Computed values

Task: estimate the PBEsol0 result for In8SeSTe6 (space group Cmm2) (P = 3 GPa) (remark: doubtful: the step to a band edge, which was taken from another method's bands, may not hold here).
Answer: theoretical minimum vertical band gap 0.981 eV

Task: estimate the PBE result for zinc aluminum sulfide (space group I-4).
Answer: theoretical minimum vertical band gap 3.267 eV

Q: What does PBEsol+D3 give for GaBP2 (space group R3m)?
A: The theoretical minimum vertical band gap is 1.132 eV.

Q: What does HSE06 give for Cd3STe2 (space group I-4m2) (-1% equibiaxial strain in (100))?
A: The theoretical minimum vertical band gap is 1.340 eV.

Q: What does HSE06 give for ZrHfSi2O8 (space group I-4) (+1% axial strain in the [001] direction)?
A: The theoretical minimum vertical band gap is 6.383 eV.

Task: estimate the HSE06@PBE result for GeSnO4 (space group P21/c).
Answer: theoretical minimum vertical band gap 2.472 eV

Q: What does GFN1-xTB (tight binding) give for β-cuprous mercuric iodide (space group I-42m)?
A: The theoretical minimum vertical band gap is 2.874 eV.
Experiment gives Cu2HgI4 (I-42m) a band gap of 1.96 eV (film, optical measurement).

Q: What does r2SCAN give for ordered Sc0.75In0.25N (space group Cmmm)?
A: The theoretical minimum vertical band gap is 1.169 eV.

Task: estimate the r2SCAN result for Y5AlN6 (yttrium aluminum nitride) (space group P-6m2).
Answer: theoretical minimum vertical band gap 1.516 eV

Task: estimate the HSE06@PBE result for calcium lanthanum sulphide (space group I-42d) (+2% equibiaxial strain in (001)).
Answer: theoretical minimum vertical band gap 3.335 eV
Experimentally, unstrained CaLa2S4 (Th3P4 type, I-43d) has a band gap of 2.7 eV (powder).

Task: estimate the SCAN result for ordered In0.5Al0.5Sb (space group R3m).
Answer: theoretical minimum vertical band gap 0.582 eV

Q: What does GW (G₀W₀@PBE) give for ScIn2GaO6 (scandium indium gallium oxide) (space group R3)?
A: The theoretical minimum vertical band gap is 4.229 eV.